Computed values

According to LDA, a nanosheet of ordered MoTe0.5S1.5 (Cm) (2 layers) (remark: doubtful) has an electron affinity of 3.7 eV.
According to PBEsol, a (001)-oriented surface of Ga1 N3 Sc2 (I4/mmm) (13.2 Å film) has an electron affinity of 3.3 eV.
At the PBE+D3(BJ) level, a nanosheet of Cl1 Ga1 Te1 (Pnnm) (2 layers) shows an electron affinity of 4.3 eV.
At the r2SCAN level, a (010)-oriented surface of S2 Sn1 Sr1 (P21/c) (11.7 Å film) shows an electron affinity of 2.1 eV.
At the PBE level, a (010)-oriented surface of ordered Ga0.5Al0.5N (Pmc21) (16.3 Å film) shows an electron affinity of 3.4 eV.
At the r2SCAN level, a (100)-oriented surface of ordered Si0.5Sn0.5 (Pmm2) (14.9 Å film, hydrogen-capped) shows an electron affinity of 3.6 eV.
According to HSE06@PBE, a (001)-oriented surface of rocksalt potassium iodide (7.2 Å film) has an electron affinity of 1.6 eV. When KI (Fm-3m) is measured, the electron affinity is 1.1 eV.
At the PBE+D3(BJ)+SOC level, a nanosheet of β-gallium selenide (P63/mmc) (3 layers) shows an electron affinity of 4.0 eV. In the lab, GaSe (phase not stated) shows an electron affinity of 3.35 eV.
According to PBE, a (0001)-oriented surface of α-quartz silica (P3121) (7.3 Å film) has an electron affinity of 4.8 eV. When SiO2 (amorphous) is measured, the electron affinity is 0.9 eV (298 K).
According to PBE+D3, a (11-20)-oriented surface of Al1 Ga1 In1 Sb3 (P3m1) (8.9 Å film) has an electron affinity of 3.7 eV.
At the HSE06@PBE level, a (001)-oriented surface of ordered Ge0.5Si0.5O2 (P21) (14.1 Å film) shows an electron affinity of 4.7 eV.
According to PBE, a (11-20) thin film of cadmium silicon arsenide (about 8 Å thick (on the ordered crystal's own axes)) has an electron affinity of 4.5 eV.
According to PBE, a (11-20)-oriented surface of As3 Ga1 In2 (P3m1) (4.3 Å film) has an electron affinity of 3.7 eV.
According to PBE, a sheet of InGaSe2 (R3m) (3 layers) (remark: doubtful) has an electron affinity of 4.9 eV.
At the HSE06@PBE level, a (110)-oriented surface of zincblende cadmium selenide (4.3 Å film) shows an electron affinity of 3.6 eV. Experiment gives CdSe (P63mc) an electron affinity of 4.95 eV (approximate value).
According to r²SCAN+rVV10, a (110)-oriented surface of zircon-type yttrium phosphate (4.9 Å film) has an electron affinity of 2.6 eV.
At the optB86b-vdW level, a nanosheet of antimony telluride (Pnma) (2 layers) shows an electron affinity of 4.2 eV.
According to PBEsol, a (11-20)-oriented surface of rhombohedral germanium selenide (3.9 Å film) has an electron affinity of 4.1 eV. Experimentally, GeSe (Pnma) has an electron affinity of 4.27 eV (ionisation energy less the band gap).
At the revPBE+D3(BJ) level, a (001)-oriented surface of rutile tin dioxide (P42/mnm) (8.1 Å film) shows an electron affinity of 6.1 eV. When SnO2 (P42/mnm) is measured, the electron affinity is 4.8 eV.
At the PBEsol+D3 level, a (110)-oriented surface of zincblende silicon carbide (9.2 Å film, hydrogen-capped) shows an electron affinity of 3.2 eV.
At the LDA level, a (110)-oriented surface of Cl1 Cs1 I1 Tl1 (P4mm) (6.8 Å film) shows an electron affinity of 2.0 eV.
According to HSE06@PBE, a nanosheet of 3R-zirconium dichloride (R3m) (3 layers) has an electron affinity of 2.7 eV.
At the PBE level, a (001)-oriented surface of Nb1 O4 Ti1 (P21/c) (5.1 Å film) shows an electron affinity of 4.2 eV.
At the HSE06@PBE level, a (110)-oriented surface of zincblende cadmium sulfide (6.3 Å film) shows an electron affinity of 4.0 eV. When CdS (P63mc) is measured, the electron affinity is 4.5 eV (approximate value).